Benchmark for Cs2NiP2S6 (P21/c)

Volume. Measurements give 26.35 Å³/atom (diffraction). Calculations give 25.84 Å³/atom with r2SCAN+rVV10.